DFT results

crystal, symmetry, system, method, theoretical Eg^dir [eV], experimental value
Zn3MgO4, I-42m, "under uniaxial strain of +1% in the [100] direction, other dimensions fixed", HSE, 3.015, "Zn3MgO4 (alloy, P63mc): band gap 3.83 eV (film, optical absorption)"
SnHgCl6, R-3, -, AM05, 1.503, -
AlGa2NP2, I-4m2, -, revPBE0, 2.250, -
TaRuAs, F-43m, -1.5% biaxial strain in the (111) plane, evGW0@r2SCAN, 1.563, -
In3P2Sb, I-4m2, at a pressure of 3 GPa, HSE, 0.858, -
Ge5S2Se3, R-3m, -, HISS, 0.316, -
AgC4N3, Ima2, -, rVV10, 3.344, -
PdRb2Cl4, P4/mmm, -, HSE, 3.322, -